Calculated properties

Ir3MnO8 in #166, +1% uniaxial strain along [11-20]; LDA; near-Fermi-level density of states (DOS, window half-width ≈ 0.4 eV): 0.690 states/eV per atom; spin polarisation of the electronic states near the Fermi level: 0.10 %; max. atomic spin moment ms: 2.823 μ_B
WVS3Se in #156; HSE06+D3(BJ); atomic volume: 17 Å³/atom
Ga2AlIn3N3Sb3 in #157; HSE; calculated energy gap: 0.0 eV
zinc-blende CdS in F-43m, +2% uniaxial strain along [110]; HSE; atomic volume: 26 Å³/atom [measured: unstrained CdS (F-43m): volume = 24.81 Å³/atom (diffraction)]
Ta3Hf4 in I4/mmm; MACE-MPA-0 (machine-learned potential); lowest zone-center optical phonon frequency (negative if imaginary): 50.44 cm⁻¹
AlAg3F8 in #21, +2% uniaxial strain along [100], other dimensions held; r²SCAN; near-Fermi-level density of states (DOS, window half-width ≈ 0.4 eV): 0.501 states/eV per atom; strain energy Es: 0.374 meV per atom; tension-positive uniaxial stress: 0.964 GPa
MnAg2BaS4 in #23; MACE-MPA-0 (machine-learned potential) (remark: doubtful: it relaxed to a cell whose proportions differ from the given one's by over 8%); E_form: -0.7 eV per atom
BiCs6SbTe6 in #160; LDA; E_form: -0.8 eV per atom
C12H10Br2ZnN2O4 in #2; rVV10; bulk modulus B: 18 GPa
Cd2Pd5Ag in #139; HSE; calculated energy gap: 0.0 eV
Sn3GaPd2Sc3 in #174; GGA-PBEsol; near-Fermi-level density of states (DOS, window half-width ≈ 0.2 eV): 0.571 states/eV per atom
Cd5BeO6 in #156; HSE; calculated smallest direct gap: 1.325 eV; hole eff. mass (directional harmonic avg.): 0.676 m_0